orthorhombic Mo3FeCo2B3 (#38) by GGA-PBEsol → total magnetic moment per atom 0.2 μ_B/atom
tetragonal CuNi (#123) by GGA-PBE → total magnetic moment per atom 0.2 μ_B/atom
alpha-Cr(001) slab, d_slab = 12.7 Å by vdW-DF2 (remark: doubtful) → total magnetic moment per atom 0.4 μ_B/atom
orthorhombic MnCoPdNi(110) slab (#25), d_slab = 6.5 Å by AM05 → total magnetic moment per atom 1.6 μ_B/atom
orthorhombic TaNb2VO8 (#21) by GGA-PBE → total magnetic moment per atom 0.2 μ_B/atom
RhCo (R-3m), (10-10) surface, 4.5 Å film by DFT-LDA → total magnetic moment per atom 1.2 μ_B/atom
Fe3Ni2Au3 (P2/m) by LDA (VWN) → total magnetic moment per atom 1.1 μ_B/atom
tetragonal La2ScTiO6 (#87) by r2SCAN meta-GGA → total magnetic moment per atom 0.1 μ_B/atom
NiO (Fm-3m) by DFT-LDA → total magnetic moment per atom 0.0 μ_B/atom
FeB (Pnma), (001) surface, 9.9 Å film by LDA (VWN) → total magnetic moment per atom 0.7 μ_B/atom
NiFe (R-3m) by GGA-PBE → total magnetic moment per atom 1.6 μ_B/atom; vs measured: Fe0.5Ni0.5 (alloy, Fm-3m): saturation moment per atom 1.69 μB (experimental value quoted from Swartzendruber et al.)
trigonal FeCo2(11-20) slab (#164), d_slab = 3.7 Å by GGA-PBEsol → total magnetic moment per atom 2.1 μ_B/atom
orthorhombic TiVO4 (#26) by LAK → total magnetic moment per atom 0.2 μ_B/atom
tetragonal FeNi2(110) slab (#139), d_slab = 5.3 Å by AM05 → total magnetic moment per atom 1.4 μ_B/atom
TiMnGa2 (Pmmm), (110) surface, 4.4 Å film by GGA-PBEsol → total magnetic moment per atom 0.7 μ_B/atom
rhombohedral LiFe6Ge4 (#166) by GGA-PBE → total magnetic moment per atom 1.0 μ_B/atom
VO2, (100)-cut slab, approximately 9 Å thick, with Se on the outermost O sites by GGA-PBEsol → total magnetic moment per atom 0.3 μ_B/atom
tetragonal Co2PdNi2(110) slab (#107), d_slab = 7.1 Å by DFT-LDA → total magnetic moment per atom 1.0 μ_B/atom
Fe3Co2Ir2In (Pmmm) by GGA-PBEsol → total magnetic moment per atom 1.6 μ_B/atom
Pb2FeTaO6 (P4/mmm) by AM05 (remark: not the ground state) → total magnetic moment per atom 0.4 μ_B/atom
cubic Fe(111) slab (#225), d_slab = 5.9 Å by GGA-PBE (remark: doubtful) → total magnetic moment per atom 0.2 μ_B/atom
monoclinic Cr2TiS4(001) slab (#12), d_slab = 10.6 Å by GGA-PBEsol → total magnetic moment per atom 0.4 μ_B/atom
tetragonal Co2B(101) slab (#140), d_slab = 7.9 Å by GGA-PBE → total magnetic moment per atom 0.7 μ_B/atom
CrCo3S4Br4, 2D form by GGA-PBEsol → total magnetic moment per atom 0.3 μ_B/atom
Au, (311)-cut slab, approximately 12 Å thick, with Co on the outermost Au sites by GGA-PBE → total magnetic moment per atom 0.4 μ_B/atom
TiCoCu2 (Pmmm), (110) surface, 4.3 Å film by revPBE (remark: doubtful) → total magnetic moment per atom 0.0 μ_B/atom
FeCoB (Fmmm), (110) surface, 3.5 Å film by GGA-PBEsol → total magnetic moment per atom 1.1 μ_B/atom
rhombohedral CuCdHf2O6 (#146) by revPBE (remark: doubtful: the run may have ended in a false, metastable or unconverged electronic or spin state) → total magnetic moment per atom 0.0 μ_B/atom
wolframite NiWO4(001) slab, d_slab = 9.9 Å by GGA-PBE → total magnetic moment per atom 0.3 μ_B/atom
orthorhombic VNbO4 (#44) by GGA-PBE → total magnetic moment per atom 0.3 μ_B/atom
tetragonal ScTaRuFe (#99) by GGA-PBEsol → total magnetic moment per atom 0.0 μ_B/atom
tetragonal WCoCuAl(110) slab (#99), d_slab = 3.9 Å by DFT-LDA → total magnetic moment per atom 0.2 μ_B/atom